HfVSe4, nanosheet, +1% uniaxial strain along a shortest lattice vector, other dimensions held / DFT (PBEsol) / theoretical E_gap 0.00 eV
HfTaC2 [R-3m] / DFT (PBEsol) / DOS within ~0.2 eV of EF 0.239 states/eV per atom
Pb4SSeTe2 [Pmm2, #25], -1.6% biaxial strain in the (001) plane / GFN1-xTB (tight binding) / energy difference ΔE with respect to the unstrained lattice 6.341 meV/atom / avg. in-plane stress (+ = tension) -2.302 GPa
rhombohedral BaTiO3 [R3m], -2% uniaxial strain along [0001] / r2SCAN meta-GGA / theoretical E_gap 2.93 eV [expt.: BaTiO3 (P4mm): band gap = 3.3 eV (n-type)]
NbMoO5 [I4mm, #107] / DFT (PBEsol) / cell parameter a 5.218 angstrom / unit-cell parameter c 9.307 angstrom / ρ 3.523 g cm⁻³ / mean NN distance 1.865 angstrom
BaHfN2 [R3m, #160], +2.4% biaxial strain in the (0001) plane, other dimensions held / DFT (PBEsol) / energy difference ΔE with respect to the unstrained lattice 13.95 meV/atom / avg. in-plane stress (+ = tension) 4.649 GPa
Mn8CN [Fm-3m, #225] / DFT (PBE) (remark: doubtful) / ΔHf -0.13 eV atom⁻¹
CsSb2Se6 [Fd-3m, #227], on the lattice of CsW2Se6 / DFT-LDA / DOS within ~0.4 eV of EF 0.514 states/eV per atom
marcasite-type RuP2 [Pnnm, #58] / HSE06@PBE / theoretical E_gap 1.12 eV [expt.: optical gap = 0.8 eV (single crystal, 298 K, contains 0.85 wt% Sn from flux, optical absorption edge)]
AgAuS [Cmcm] / PBEsol+D3 / ΔHf 0.04 eV atom⁻¹
Na2S [P4_2/mnm, #136] / PBEsol+D3(BJ) / theoretical smallest direct gap 1.990 eV
GeSiO4 [C2, #5], +3% biaxial strain in the (010) plane / rigid-ion Morse (force field) / V/N 17.9 Å³/atom
Ru2SnSeS2 [Pc, #7], +3% uniaxial strain along [010], other dimensions held / DFT (PBEsol) / energy difference ΔE with respect to the unstrained lattice 13.35 meV/atom / σ (uniaxial, tension positive) 8.056 GPa
SiO2 [P6322], +0.75% biaxial strain in the (11-20) plane / r2SCAN meta-GGA / conduction-band effective mass 0.57 m0 [expt.: SiO2 (amorphous): electron mass = 0.5 m_e (film, tunnelling effective mass, thermally grown thin oxide, Fowler-Nordheim tunnelling)]
Mn6Ga2CN [P4/mmm, #123], -0.75% uniaxial strain along [001] / DFT (PBE) / mean strain normal to the load axis 0.145 %
TiSiO4 [F-43m, #216] / AM05 / conduction-band effective mass 3.71 m0
Al6P2As3Sb [Cm, #8], -0.8% uniaxial strain along [001] / DFT (PBE) / cell parameter a 7.016 angstrom / cell parameter along the b axis 12.15 angstrom / unit-cell parameter c 6.597 angstrom / ρ 3.369 g cm⁻³ / mean NN distance 2.440 angstrom / minimum first-shell coordination distance d_min of P 2.391 angstrom
WMo2 [P-3m1], -1.2% uniaxial strain along [0001] / PET-OMAD-S (machine-learned potential) / energy difference ΔE with respect to the unstrained lattice 1.722 meV/atom / σ (uniaxial, tension positive) -3.085 GPa
Y2Sc2InN5 [R3m, #160], -4.5% biaxial strain in the (11-20) plane, other dimensions held / AM05 (remark: doubtful) / conduction-band effective mass 0.29 m0
zinc-blende SiGe [F-43m] / r2SCAN meta-GGA / V/N 21.4 Å³/atom
SnZrTiS6, nanosheet / PW91 / ΔHf -1.08 eV atom⁻¹
Sc4HfZrO10 [Amm2, #38], -1.5% biaxial strain in the (001) plane, other dimensions held / DFT (PBEsol) / theoretical E_gap 4.57 eV
Sc3GaSi [Pm-3m] / PBE+rVV10L / bulk modulus K 61 GPa
ScGa2Al3N6 [Cm, #8] / PET-OMat-S (machine-learned potential) / ΔHf -1.14 eV atom⁻¹
vacancy-ordered double perovskite Cs2WCl6 [Fm-3m, #225] / rSCAN / theoretical E_gap 0.00 eV
HfTiSi2 [Pmc2_1, #26] / DFT (PBEsol) (remark: doubtful) / Fermi-level density of states 0.255 states/eV per atom
CaPbC2O6 [R-3, #148] / AM05 (remark: doubtful) / directional harmonic mean hole mass ⟨1/mh*⟩⁻¹ 2.897 m0
Mg2PbZrO6 [Fm-3m, #225] / MACE-MPA-0 (machine-learned potential) / V/N 14.4 Å³/atom
MnGeO3 [R3c, #161] / MACE-MPA-0 (machine-learned potential) / V/N 10.6 Å³/atom [expt.: MnGeO3 (Pbca): volume = 12.20 Å³/atom (diffraction)]
Te2TiO6 [P2_1/c, #14] / MACE-MPA-0 (machine-learned potential) / V/N 16.8 Å³/atom
Mo2STe3 [Imm2, #44] / rev-vdW-DF2 / V/N 23.7 Å³/atom
KYS2 [R-3m, #166], at 3 GPa / DFT (PBE) / softest optical mode frequency at q = 0 (negative if unstable) 117.0 1/cm